Simulation summary

Experimentally, ScAgO2 (R-3m) has an optical gap of 3.8 eV (powder, diffuse reflectance). We ran mBJ on ScAgO2 (space group R3m) and found that its calculated band gap is 3.0 eV.